1. Os2Si3 [Pbcn], +3% biaxial strain in the (001) plane: PBE0@PBE calculated lowest direct bandgap 2.561 eV; vs expt.: unstrained Os2Si3 (Pbcn): band gap = 2.3 eV (direct, approximate)
2. PHF2 [P212121], at 3 GPa: r2SCAN calculated lowest direct bandgap 2.868 eV
3. Mo1 S1 Te1 [No. 160]: GW (G₀W₀@PBE) calculated lowest direct bandgap 1.601 eV
4. β-trisilicon tetranitride [No. 176], uniaxially strained by -0.8% along [0001]: HSE06@PBE calculated lowest direct bandgap 6.078 eV; vs expt.: unstrained Si3N4 (c (cubic), Fd-3m): band gap = 4.8 eV
5. Cd2 Te3 Zn1 [No. 119]: PBE0 calculated lowest direct bandgap 2.139 eV
6. InGa5P3As3 [Pm], +3% uniaxial strain along [001]: PBE0@PBE calculated lowest direct bandgap 1.960 eV
7. strontium dihydride [No. 62], lattice fixed to that of BaH2: PBE0@PBE calculated lowest direct bandgap 5.504 eV
8. 6H-zinc(II) sulfide [No. 186], -4.5% equibiaxial strain in (0001), other strain components zero: PBE calculated lowest direct bandgap 2.272 eV; vs expt.: unstrained ZnS (6H, P63mc): band gap = 3.84 eV
9. CuGaAsBr [I212121], +3.38% shear strain between [100] and [010]: HSE06 calculated lowest direct bandgap 1.089 eV
10. carborundum [No. 38], +3% equibiaxial strain in (001): HSE06@PBE calculated lowest direct bandgap 1.038 eV; vs expt.: unstrained SiC (cubic, F-43m): smallest direct gap = 6.0 eV (300 K)
11. calcium titanium oxide [No. 99]: GLLB-SC calculated lowest direct bandgap 4.981 eV; vs expt.: CaTiO3 (orthorhombic perovskite, Pnma): smallest direct gap = 3.5 eV (Gamma-Gamma, approximate)
12. Cd1 O6 Rb2 S1 Se1 [No. 166]: LAK calculated lowest direct bandgap 4.326 eV
13. Cd1 Lu2 S4 [No. 227], -1.6% equibiaxial strain in (001): HSE06@PBE calculated lowest direct bandgap 2.131 eV; vs expt.: unstrained Cd1 Lu2 S4 (Fd-3m): band gap = 2.5 eV (powder, 300 K, optical)
14. Ge2 Sc2 Te5 [No. 164], +1.6% equibiaxial strain in (0001), other strain components zero: r2SCAN calculated lowest direct bandgap 0.796 eV
15. SrSc2TiO6 [R32]: PBEsol calculated lowest direct bandgap 2.346 eV
16. Mo4SSe7 [Pm], -2% uniaxial strain along [100]: PBE0@PBE calculated lowest direct bandgap 2.320 eV
17. disodium sulfide [No. 194]: HSE06@PBE calculated lowest direct bandgap 2.590 eV
18. As2 In3 P1 [No. 156], uniaxially strained by -1% along [0001]: HSE06 calculated lowest direct bandgap 0.262 eV; vs expt.: unstrained As2 In3 P1 (alloy, F-43m): band gap = 0.7 eV (0 K, transmission edge and photoluminescence)
19. In1 O3 Sc1 [No. 12]: WC calculated lowest direct bandgap 2.927 eV
20. Ba1 O2 Sn1 [No. 129]: vdW-DF-C09 calculated lowest direct bandgap 2.126 eV
21. C1 O4 Si1 [No. 109], uniaxially strained by -2.4% along [110]: mBJ calculated lowest direct bandgap 6.734 eV
22. Al1 Ga1 In1 Sb3 [No. 44], +1% equibiaxial strain in (100): PBE (remark: doubtful: the gap is so narrow that the bands may be crossed or inverted) calculated lowest direct bandgap 0.128 eV
23. Cd5 S4 Te1 [No. 160]: r2SCAN calculated lowest direct bandgap 0.152 eV; vs expt.: CdS0.8Te0.2 (alloy, wurtzite, P63mc): optical gap = 2.0 eV (film, direct allowed transition, optical transmission)
24. Ge3 N8 Si3 [No. 9], -0.5% equibiaxial strain in (100): PBEsol calculated lowest direct bandgap 3.440 eV